With DFT-r2SCAN, we obtain for Co5Ir3 [C2/c] a largest atomic moment of 2.01 μB, a magnetisation of 1.29 T, a size of the spin polarisation at Fermi level of 24 % and a lead of parallel spins over the best other order of 86 meV per magnetic atom.
With DFT-r2SCAN, we obtain for B4FeLu [Pbam] (remark: the magnetic order is undecided) a largest atomic moment of 1.42 μB, a magnetisation of 0.00 T, a size of the spin polarisation at Fermi level of 0.00 % and a lead of parallel spins over the best other order of -3 meV per magnetic atom.
Calculations on Fe3Ge2Pb [Cmmm] with DFT-r2SCAN yield a largest atomic moment of 2.52 μB, a magnetisation of 0.00 T, a size of the spin polarisation at Fermi level of 0.00 % and a lead of parallel spins over the best other order of -12 meV per magnetic atom.
With DFT-r2SCAN, we obtain for OTi3Zn2 [P4132] (remark: the magnetic order is undecided) a largest atomic moment of 0.32 μB, a magnetisation of 0.23 T, a size of the spin polarisation at Fermi level of 35 % and a lead of parallel spins over the best other order of 1 meV per magnetic atom.
Calculations on CoNb3S6 [P6322] with r2SCAN+rVV10 yield a largest atomic moment of 2.06 μB, a magnetisation of 0.00 T, a size of the spin polarisation at Fermi level of 0.00 % and a lead of parallel spins over the best other order of -386 meV per magnetic atom. Experiment gives it an ordered moment of 1.96 μB (single crystal, for Co, single-crystal neutron diffraction).
With DFT-r2SCAN, we obtain for Sb3Y5 [P63/mcm] (remark: the magnetic order is undecided) a largest atomic moment of 0.26 μB, a magnetisation of 0.07 T, a size of the spin polarisation at Fermi level of 13 % and a lead of parallel spins over the best other order of 1 meV per magnetic atom.
Calculations on Cu3O12Ti4Y [Im-3] with DFT-r2SCAN (remark: the magnetic order is undecided) yield a largest atomic moment of 0.49 μB, a magnetisation of 0.11 T, a size of the spin polarisation at Fermi level of 100 % and a lead of parallel spins over the best other order of 2 meV per magnetic atom.
With DFT-r2SCAN, we obtain for CrV8 [I4/mmm] a largest atomic moment of 0.82 μB, a magnetisation of 0.00 T, a size of the spin polarisation at Fermi level of 0.00 % and a lead of parallel spins over the best other order of -9 meV per magnetic atom.
With DFT-r2SCAN, we obtain for SmCr4Al8 [I4/mmm] (remark: 4f moments left out) a largest atomic moment of 2.94 μB, a magnetisation of 0.00 T, a size of the spin polarisation at Fermi level of 0.00 % and a lead of parallel spins over the best other order of -408 meV per magnetic atom.
With DFT-r2SCAN, we obtain for fcc gadolinium a largest atomic moment of 7.02 μB and a magnetisation of 2.49 T. Experimentally, Gd (hcp, P63/mmc) has a saturation magnetisation of 2.589 T. Experimentally, Gd (phase not stated) has an ordered moment of 7 μB (for Gd, 4.2 K, neutron diffraction).
Calculations on CaCoN [P42/mmc] with DFT-r2SCAN yield a largest atomic moment of 1.42 μB, a magnetisation of 0.00 T and a lead of parallel spins over the best other order of -236 meV per magnetic atom.
With DFT-r2SCAN, we obtain for CoGe4Ni4Ra2 [C2/m] (remark: the magnetic order is undecided) a largest atomic moment of 1.70 μB, a magnetisation of 0.09 T, a size of the spin polarisation at Fermi level of 7 % and a lead of parallel spins over the best other order of -3 meV per magnetic atom.
With r2SCAN+U+rVV10, we obtain for AgCuF3 [P21/c] a largest atomic moment of 0.79 μB, a magnetisation of 0.00 T and a lead of parallel spins over the best other order of -16 meV per magnetic atom.
Calculations on B3Cr2 [Cmcm] with DFT-r2SCAN yield a largest atomic moment of 1.62 μB, a magnetisation of 0.00 T and a size of the spin polarisation at Fermi level of 0.00 %.
Calculations on BaCu2O10PtSr2Y2 [Cm] with r2SCAN+U yield a largest atomic moment of 0.64 μB, a magnetisation of 0.00 T and a lead of parallel spins over the best other order of -3 meV per magnetic atom.
With r2SCAN+U, we obtain for Li2Mn3O7 [P-1] (remark: the magnetic order is undecided) a largest atomic moment of 2.60 μB, a magnetisation of 0.89 T and a lead of parallel spins over the best other order of 0.0 meV per magnetic atom.
Calculations on Mo2Fe3Si [P63/mmc] with OFR2 yield a largest atomic moment of 1.68 μB, a magnetisation of 0.83 T, a size of the spin polarisation at Fermi level of 46 % and a lead of parallel spins over the best other order of 17 meV per magnetic atom.
With r2SCAN+U, we obtain for Cr2LiMo3O12 [P-1] a largest atomic moment of 2.42 μB, a magnetisation of 0.00 T and a lead of parallel spins over the best other order of -25 meV per magnetic atom.
Calculations on Co6Ga3GeMn6 [R3m] with DFT-r2SCAN yield a largest atomic moment of 3.37 μB, a magnetisation of 0.79 T, a size of the spin polarisation at Fermi level of 79 % and a lead of parallel spins over the best other order of -73.6 meV per magnetic atom.
With DFT-r2SCAN, we obtain for Fe14GaGe [Cmmm] a largest atomic moment of 2.85 μB, a magnetisation of 2.21 T, a size of the spin polarisation at Fermi level of 32 % and a lead of parallel spins over the best other order of 49 meV per magnetic atom.
Calculations on Sr2TiRuO6 [P4/mmm] with DFT-r2SCAN (remark: the magnetic order is undecided) yield a largest atomic moment of 1.10 μB, a magnetisation of 0.00 T, a size of the spin polarisation at Fermi level of 0.00 % and a lead of parallel spins over the best other order of -1 meV per magnetic atom.
Calculations on BaYFe2O5 [Pmma] with r2SCAN+U yield a largest atomic moment of 3.73 μB, a magnetisation of 0.00 T and a lead of parallel spins over the best other order of -169 meV per magnetic atom.
With DFT-r2SCAN, we obtain for Al3B6Co20 [Fm-3m] a largest atomic moment of 1.51 μB, a magnetisation of 0.96 T, a size of the spin polarisation at Fermi level of 41 % and a lead of parallel spins over the best other order of 56 meV per magnetic atom. When Al3B6Co20 (Fm-3m) is measured, the ordered moment is 0.6 μB (for Co, thermomagnetic measurement) and the saturation moment per atom is 0.462 μB (tau (Cr23C6 type), per Co atom, extrapolated to 0 K and infinite field).
With DFT-r2SCAN, we obtain for MnGa2S4 [I-4] a largest atomic moment of 4.20 μB, a magnetisation of 0.00 T and a lead of parallel spins over the best other order of -7 meV per magnetic atom.